DFT results

Q: What does the RPA on formation and cohesion (on r2SCAN's orbitals) give for B2 SrO?
A: The RPA cohesive energy is 4.64 eV atom⁻¹ and the RPA formation energy is -2.65 eV atom⁻¹.
Experimentally, SrO (Fm-3m) has a cohesive energy of 5.18 eV per atom (with the zero-point motion left in, extrapolated to 0 K, from enthalpies of formation and atomisation) and a formation enthalpy of -141.1 kcal/mol (298 K).

Task: estimate the r2SCAN+U+rVV10 result for MnRhO2(SeO3) in Pc (remark: the magnetic order is undecided).
Answer: maximum on-site magnetic moment 4.18 Bohr magnetons, saturation magnetisation μ_0M_s 0.20 T, absolute DOS spin polarization at EF 79 % and E(lowest non-FM order) − E(FM) -10 meV per magnetic atom

Q: What does DFT (r2SCAN) give for ScAgC in Ama2?
A: The theoretical density is 6.24 g cm⁻³, the decomposition energy (negative if stable) is 32 meV atom⁻¹, the energy of cohesion is 5.21 eV atom⁻¹ and the electronic DOS g(EF) is 0.31 per eV per atom.

Q: What does r2SCAN+rVV10 give for HfGe4Bi5 in P-3m1?
A: The volume is 28.1 Å³/atom.